GGA-PBEsol predicts that W2CoPt (space group Pmmm) has an E_f of -0.09 eV atom⁻¹.

rVV10 gives TiPt2S2Se4 (space group P3m1) (under 0.5 GPa) a bulk elastic modulus of 52 GPa.

HSE06 hybrid DFT gives CMn2 (space group C2/m) (up-up-down-down antiferromagnetic order) (remark: doubtful: it includes the strain energy of another functional's geometry) an energy relative to the solution from a ferromagnetic initial guess of 57.31 meV per Mn atom.

GGA-PBEsol gives Sr4Ca4Mg3Ag (space group P1) a density of electronic states g(E) within roughly 0.4 eV on either side of the Fermi level of 1.080 states/eV per atom.

HSEsol gives Pd2Rh2Cu (space group Cmcm) (on the lattice of Ni2Pd2Cu) a density of electronic states g(E) within roughly 0.2 eV on either side of the Fermi level of 0.897 states/eV per atom.

WC gives Ga3BP2Sb2 (space group Cm) ([100], [010] shear strain component = +3%) a density of electronic states g(E) within roughly 0.2 eV on either side of the Fermi level of 0.050 states/eV per atom.

r2SCAN meta-GGA predicts that Y6ScGaN8 (space group P2/m) has a mean bond length between the Ga site and its 6 nearest neighbours of 2.317 angstrom.

PBEsol+DMFT predicts that Ir2PtNi (space group P4/mmm) has a largest paramagnetic-state d-shell local moment at long times of 0.136 Bohr magnetons, a maximum short-time (τ = 0) d-shell moment of 1.079 Bohr magnetons and a mass enhancement m*/m of 1.130.

r2SCAN meta-GGA gives yavapaiite-type SrGeP2O8 (space group C2/m) ((001) biaxial strain, ε = +1.2%) a longest P–X distance (X = first-shell neighbor) of 1.562 angstrom and a strain component in the direction normal to (001) of -0.656 %.

r2SCAN meta-GGA gives LaCrO4 (space group I4_1/a) (↑↓↑↓ spin stacking of (001) planes) (remark: doubtful: the gap is so narrow that the bands may be crossed or inverted) a computed smallest direct gap of 0.333 eV.

r2SCAN meta-GGA gives Hf4ZrRh (space group P4/mmm) (uniaxial strain ε = +0.5% along [001]) an atomic volume of 20.7 A^3/atom.

GGA-PBEsol gives Sc2HfZr2Co2 (space group P1) (+1% uniaxial strain along [100]) a strain energy of 0.579 meV atom⁻¹ and an applied uniaxial stress (σ > 0 for tension) of 0.914 GPa.

Measurements on unstrained GeO2 (rutile, P42/mnm) find a band gap of 4.68 eV (10 K, optical absorption). B3PW91 gives α-cristobalite GeO2 (space group P4_12_12) (uniaxial strain ε = -2.4% along [110]) a computed band gap of 5.57 eV.

GGA-PBEsol predicts that V4FeZn (space group P4/mmm) has an atomic volume of 12.5 A^3/atom.

PET-MAD-S 1.6 (machine-learned potential) predicts that Cs2ScAlF4Cl4 (space group I4/mmm) has an E_f of -3.04 eV atom⁻¹.

r2SCAN meta-GGA predicts that Mo4AlRuN2 (space group P-6m2) (uniaxial strain ε = -1% along [11-20]) has an atomic volume of 12.6 A^3/atom.